First-principles data

At the GGA-PBE level, Hf2LaKO6 (space group P4/mmm) shows an a of 4.127 Å, a lattice constant c of 8.331 Å, a ρ_calc of 7.382 g cm⁻³ and an average nearest-neighbor distance ⟨dNN⟩ of 2.230 Å.

According to WC, LaLu3B (space group Pm-3m) has an electronic DOS in a window of about ±0.2 eV centered on the Fermi energy of 1.202 states/eV per atom.

At the SCAN level, zinc-blende indium(III) phosphide (space group F-43m) (+2% biaxial strain in the (001) plane) shows an electron effective mass m* of 0.05 m_e. Measurements on unstrained InP (cubic, F-43m) find an electron mass of 0.08 m_e.

According to LDA, TiGe2TaO6 (space group P4/mmm) (remark: doubtful: it includes the strain energy of another functional's geometry) has a formation energy of -2.30 eV/atom.

According to PBE+D3(BJ), CdGeN2 (space group R3m) has a calculated bandgap of 0.00 eV.

According to r2SCAN+rVV10, NiRuGe2 (space group Pmn21) (remark: doubtful: it includes the strain energy of another functional's geometry) has a formation energy of -0.30 eV/atom.

At the r²SCAN level, Cr2S3 (dichromium trisulfide) (space group R-3) (remark: doubtful: it includes the strain energy of another functional's geometry) shows a formation energy of -0.97 eV/atom. Experiment gives Cr2S3 (phase not stated) a formation enthalpy of -432.3 kJ/mol (298.15 K).

At the GGA-PBEsol level, Cu8O2SeS (space group F-43m) (-2% biaxial strain in the (001) plane) shows a calculated Eg^dir of 0.985 eV.

At the GGA-PBE level, MgHg2ZnO4 (space group Pmmm) (at 4 GPa) shows a cell volume per atom of 12.6 Å³/atom.

According to PBE+D3(BJ), MoW3S8 (space group P-6m2) has an a of 3.152 Å, a lattice constant c of 24.23 Å, a ρ_calc of 7.199 g cm⁻³ and an average nearest-neighbor distance ⟨dNN⟩ of 2.405 Å.

According to HSE06@PBE, a two-dimensional (2D) nanosheet of SnHf2S3Se3 has a calculated bandgap of 1.30 eV.

At the r²SCAN level, Ti3ZrO8 (space group P-4m2) (remark: doubtful) shows an orientationally averaged effective hole mass (harmonic average) of 1.869 m_e.

According to GGA-PBEsol, zinc-blende aluminium phosphide (space group F-43m) (-0.5% biaxial strain in the (110) plane) (remark: without LO-TO splitting) has a top zone-centre optical mode of 439 cm^-1. Experimentally, unstrained AlP (zincblende, F-43m) has a zone-centre TO phonon of 439.4 cm⁻¹ (single crystal).

According to r²SCAN, Cd4S3Se (space group C2/m) (-1.5% biaxial strain in the (001) plane, other dimensions held) has a calculated Eg^dir of 0.399 eV.

According to HSEsol, a two-dimensional (2D) nanosheet of Sn2SeS (on the lattice of Ge2SeS) has a calculated bandgap of 1.56 eV.

At the MEAM (force field) level, CoFe3 (space group Cmmm) (+1.6% uniaxial strain along [100], other dimensions held) shows an energy difference ΔE with respect to the unstrained lattice of 2.094 meV/atom and a σ_uniaxial (tensile > 0) of 3.582 GPa.

According to GGA-PBEsol, Al2GaYN4 (space group C2/m) (on the lattice of YScAl2N4) has a static dielectric constant κ of 123.7.

According to GGA-PBEsol, Zn2Na2SiSe (space group P4mm) (+3% biaxial strain in the (001) plane, other dimensions held) has an average nearest-neighbor distance ⟨dNN⟩ of 2.710 Å, a minimum first-shell coordination distance d_min of Se of 2.807 Å and a distance from selenium to the furthest atom in its first coordination sphere of 3.127 Å.

At the HSE06@PBE level, Ba5As3H (space group P63/mcm) shows a calculated Eg^dir of 1.131 eV.

According to GGA-PBEsol, Mg (magnesium metal) (space group I4/mmm) (remark: doubtful) has a mean magnitude of the group velocity on the Fermi surface of 10.42 10⁵ m/s.

At the Stillinger-Weber (force field) level, Hg2SeTe (space group R3m) shows a cell volume per atom of 30.8 Å³/atom.

According to GGA-PBEsol, Ru7Co (space group Amm2) (+0.5% uniaxial strain along [001]) has an electronic DOS in a window of about ±0.2 eV centered on the Fermi energy of 0.950 states/eV per atom, an energy difference ΔE with respect to the unstrained lattice of 0.441 meV/atom and a σ_uniaxial (tensile > 0) of 2.366 GPa.

At the GGA-PBEsol level, CoMnB4 (space group Pmm2) (+2.4% biaxial strain in the (001) plane) shows a cell volume per atom of 7.9 Å³/atom.

At the GGA-PBE level, SnSi2Ge3 (space group Imm2) (+2.4% biaxial strain in the (001) plane) shows a cell volume per atom of 25.1 Å³/atom.

At the PBEsol+D3(BJ) level, HgS (mercuric sulfide) (space group P63mc) (+0.75% biaxial strain in the (0001) plane) shows an energy difference ΔE with respect to the unstrained lattice of 0.765 meV/atom and an avg. in-plane stress (+ = tension) of 0.688 GPa.

At the GGA-PBEsol level, IrCu2Al6 (space group P2/m) (at 16 GPa) shows an electronic DOS in a window of about ±0.2 eV centered on the Fermi energy of 0.296 states/eV per atom.

At the GGA-PBEsol level, cristobalite-type boron arsenate (+0.75% biaxial strain in the (110) plane) shows a static dielectric constant κ of 5.8.

According to r²SCAN, MnSiN2 (manganese silicon nitride) (space group Pna21) (+1% biaxial strain in the (010) plane) has a cell volume per atom of 10.8 Å³/atom. Experiment gives unstrained MnSiN2 (Pna21) a volume of 10.83 Å³/atom (diffraction).

At the GGA-PBE level, TiC (titanium monocarbide) (space group P63/mmc) shows a D(EF) of 0.253 states/eV per atom.

At the LDA level, Nb2Ta2CN3 (space group P3m1) (remark: doubtful: it includes the strain energy of another functional's geometry) shows a formation energy of -1.30 eV/atom.

At the GGA-PBE level, Hf3ZrSi4S4 (space group I4mm) (-1.6% biaxial strain in the (100) plane) shows a cell volume per atom of 16.5 Å³/atom.

According to GFN1-xTB (tight binding), Ga3AlO6 (space group Cm) has a cell volume per atom of 11.1 Å³/atom.